Computed values

Ga3BP4 (space group Pmm2, no. 25) by PBEsol -> bulk modulus 98 GPa
ZnPtAgHf (space group I-4m2, no. 119), fixed HfRhPtZn cell by PBEsol -> resistivity times mean free path, ρλ (in the basal plane) 11.62 10⁻¹⁶ Ω m², resistivity times mean free path, ρλ (along c) 22.70 10⁻¹⁶ Ω m²
V2DyO6 (space group P-31m, no. 162) by PBEsol -> density 5.853 g/cm³, mean distance to the nearest neighbour 1.927 Å, lattice constant a 4.931 Å, lattice constant c 4.856 Å, mean distance from the V site to its 6 nearest neighbours 1.884 Å
AgP2 (space group P21/c, no. 14), biaxially strained by -1% in the (100) plane by PBEsol (remark: without LO-TO splitting) -> top optical phonon 474 cm⁻¹
KTlS (space group P3m1) by HSE06 -> theoretical smallest direct gap 2.306 eV, hole mass (harmonic mean over directions) 1.058 m_e
CuAu-type PtNi by HSE06 -> volume 13.6 Å³ per atom
SiS2 (space group P3221, no. 154), under an applied pressure of 1.5 GPa by r2SCAN -> lowest optical phonon at the zone centre (negative if imaginary) 69.98 cm⁻¹, mean electronic relative permittivity 5.556, long-wavelength refractive index (mean over directions) 2.357, birefringence (extraordinary less ordinary index) 0.125
ZnHg3PbS5 (space group R3m, no. 160) by MACE-MPA-0 (machine-learned potential) -> volume 27.2 Å³ per atom
B1 CsF by r2SCAN -> mean electron mass 0.42 electron masses
Lu2BiAsO8 (space group C2), +2.4% biaxial strain in the (001) plane, other dimensions held by HSE12 -> theoretical smallest direct gap 3.357 eV
orthorhombic SnS (space group Pnma, no. 62), -1.5% [010] uniaxial strain by r2SCAN -> volume 25.6 Å³ per atom [experiment: unstrained SnS (Pnma): volume 24.19 Å³/atom (diffraction)]
Te2P2Se (space group R-3m, no. 166) by PBEsol+D3 -> lowest optical phonon at the zone centre (negative if imaginary) 66.99 cm⁻¹
TiAg4Te4 (space group I-42m, no. 121), biaxially strained by -4.5% in the (110) plane by r2SCAN+rVV10 -> energy relative to the unstrained cell 28.01 meV/atom, mean in-plane stress, positive in tension -3.644 GPa
ZrSc2ZnN4 (space group I-4, no. 82) by HSE06 -> theoretical band gap 3.75 eV
NbHfPb2O6 (space group R3m, no. 160) by PBEsol -> lowest optical phonon at the zone centre (negative if imaginary) -75.18 cm⁻¹
AgAsO3 (space group C2/m, no. 12) by PBEsol -> energy of formation -0.91 eV per atom
BiAgF4 (space group I41/amd, no. 141) by r2SCAN -> hole mass (harmonic mean over directions) 6.655 m_e
SnCdPbS3 (space group P3m1, no. 156) by r2SCAN -> energy of formation -0.60 eV per atom
Hf2OSe (space group R3m) by TM -> density of states within about 0.2 eV of the Fermi level 0.413 states/eV per atom, mean Fermi velocity 4.744 10⁵ m/s
PdPtNi2V2 (space group Pmm2, no. 25), -1.5% equibiaxial strain in (100), other strain components zero by CHGNet 0.3.0 (machine-learned potential) -> lowest optical phonon at the zone centre (negative if imaginary) 39.19 cm⁻¹
RbSrBiBr6 (space group P312) by CAM-B3LYP -> volume 43.3 Å³ per atom
zinc-blende CdTe (space group F-43m), +3% shear strain between [001] and [110] by PET-OMat-S (machine-learned potential) (remark: without LO-TO splitting) -> top optical phonon 131 cm⁻¹ [experiment: unstrained CdTe (F-43m): highest zone-centre phonon 141 cm⁻¹ (Raman scattering)]
Ga2AlN3 (space group P3m1), +3% uniaxial strain along [0001], other dimensions held by r2SCAN -> mean distance to the nearest neighbour 1.938 Å, shortest distance from N to its first shell of neighbours 1.921 Å, longest distance from N to its first shell of neighbours 2.005 Å
hexagonal diamond Sn (space group P63/mmc, no. 194), -1.5% equibiaxial strain in (0001), other strain components zero by r2SCAN -> mean distance to the nearest neighbour 2.809 Å, shortest distance from Sn to its first shell of neighbours 2.809 Å, longest distance from Sn to its first shell of neighbours 2.835 Å
Sr2AsCl (space group R-3m) by PBEsol+D3 -> lowest optical phonon at the zone centre (negative if imaginary) 103.8 cm⁻¹
Al4P2AsSb (space group I-4, no. 82) by PBEsol -> bulk modulus 73 GPa
ZrHf2Sc9 (space group Immm, no. 71), -0.75% [010] uniaxial strain by r2SCAN -> volume 23.9 Å³ per atom
Mo4NbSi (space group Amm2, no. 38) by HSE06 -> energy of formation -0.11 eV per atom
stannite ZnCu2SiS4 (space group I-42m, no. 121) by HSE06 (remark: doubtful: the cell isn't fully relaxed) -> energy of formation -0.68 eV per atom
Ti4CN2 (space group I-4m2) by PET-MAD-S 1.6 (machine-learned potential) (remark: without LO-TO splitting) -> top optical phonon 642 cm⁻¹
Al2YSc2N5 (space group R3m, no. 160), biaxially strained by +3% in the (0001) plane by r2SCAN -> lowest optical phonon at the zone centre (negative if imaginary) 91.57 cm⁻¹
IrGe2 (space group Fm-3m, no. 225) by PBEsol -> lowest optical phonon at the zone centre (negative if imaginary) 168.2 cm⁻¹